Simulation summary

When Heusler Ni2MnSn [Fm-3m] is calculated with BEEF-vdW, the spin magnetic moment of Ni is 0.23 μB and the spin magnetic moment of Mn is 3.67 μB.
When NiO [Fm-3m] is calculated with r2SCANh, the spin magnetic moment of Ni is 1.65 μB. In experiments on it, the ordered moment is 2 μB (rock salt, for Ni).
When pyrite-type nickel diselenide [Pa-3] is calculated with OFR2, the spin magnetic moment of Ni is 0.00 μB.
When orthorhombic nickel niobate [Pbcn] is calculated with revPBE, the spin magnetic moment of Ni is 1.56 μB.
We ran rVV10 on ilmenite nickel titanate [R-3] and found that its spin magnetic moment of Ni is 1.50 μB. Experiment gives it an ordered moment of 2.3 μB (for Ni, neutron diffraction).
When cubic nickel orthosilicate [Fd-3m] is calculated with optB88-vdW, the spin magnetic moment of Ni is 1.55 μB. Experiment gives Ni2SiO4 (Pnma) an ordered moment of 2.08 μB (for Ni, the larger of two sites' moments, at 2 K, by neutron diffraction, on a powder).
We ran r²SCAN on Heusler Ni2MnIn and found that its spin magnetic moment of Ni is 0.55 μB. In the lab, it shows an ordered moment of 0.2 μB (for Ni, 50 K, neutron powder diffraction).
We ran r2SCAN0 on hexagonal Nd3Ni13B2 [P6/mmm] (remark: 4f moments left out) and found that its spin magnetic moment of Ni is 1.21 μB.
We ran GGA-PBEsol on orthorhombic barium nickel fluoride [Cmc21] and found that its spin magnetic moment of Ni is 1.54 μB. Experiment gives BaNiF4 (Cmc21) an ordered moment of 1.96 μB (for Ni, 4.2 K, powder neutron diffraction).
When CaCu5-type lanthanum pentanickel is calculated with PBE+D3, the spin magnetic moment of Ni is 0.35 μB.
When Ni3P [I-4] is calculated with LAK, the spin magnetic moment of Ni is 0.00 μB.
We ran r2SCAN+D4 on cubic MgNi3C [Pm-3m] and found that its spin magnetic moment of Ni is 0.16 μB.
We ran rVV10 on monoclinic Li3NiCoMnO6 [C2] and found that its spin magnetic moment of Ni is 1.45 μB and its spin magnetic moment of Mn is 2.40 μB.
We ran r2SCAN+rVV10 on inverse spinel nickel ferrite [Imma] and found that its spin magnetic moment of Ni is 1.55 μB and its spin magnetic moment of Fe is 3.81 μB. In experiments on NiFe2O4 (inverse spinel, Fd-3m), the ordered moment is 2.22 μB (for Ni, neutron diffraction) and the ordered moment is 4.73 μB (for Fe, octahedral B site, neutron diffraction).
We ran r2SCAN+rVV10 on Ni2MnGa [Fm-3m] and found that its spin magnetic moment of Ni is 0.55 μB and its spin magnetic moment of Mn is 3.63 μB. In the lab, it shows an ordered moment of 0.24 μB (L2_1, for Ni, extrapolated to 0 K by fit, polarised neutron scattering) and an ordered moment of 3.86 μB (L2_1, for Mn).
When β-nickel(II) sulfide is calculated with r2SCAN+D3 (remark: D3 may have made this false), the spin magnetic moment of Ni is 0.25 μB. In experiments on NiS (B8 (NiAs type), P63/mmc), the ordered moment is 1.5 μB (for Ni, at 0 K).
When CuAl2-type Zr2Ni is calculated with vdW-DF3-opt2, the spin magnetic moment of Ni is 0.00 μB.
We ran GGA-PBEsol on Ni2Mo3O8 [P63mc] and found that its spin magnetic moment of Ni is 1.36 μB. Measurements on it find an ordered moment of 1.47 μB (hexagonal, polar honeycomb M2Mo3O8 type, single crystal, for Ni, 2 K, single-crystal neutron diffraction).
We ran revPBE on Yb2Ni12P7 [P-6] and found that its spin magnetic moment of Ni is 0.00 μB.
We ran r²SCAN on NiSO4 [Cmcm] and found that its spin magnetic moment of Ni is 1.68 μB. When it is measured, the ordered moment is 2.1 μB (CrVO4 type, for Ni, neutron diffraction).
When CdCl2-type nickel chloride [R-3m] is calculated with r2SCAN-L, the spin magnetic moment of Ni is 1.56 μB. As measured, it has an ordered moment of 2.11 μB (for Ni).
We ran BLYP on rhombohedral nickel subsulfide and found that its spin magnetic moment of Ni is 0.00 μB.
When cubic trinickel tetrasulfide [Fd-3m] is calculated with rev-vdW-DF2, the spin magnetic moment of Ni is 0.00 μB.
When CdCl2-type nickel iodide [R-3m] is calculated with DFT-LDA, the spin magnetic moment of Ni is 0.91 μB. When it is measured, the ordered moment is 1.6 μB (for Ni, 4.2 K, neutron diffraction).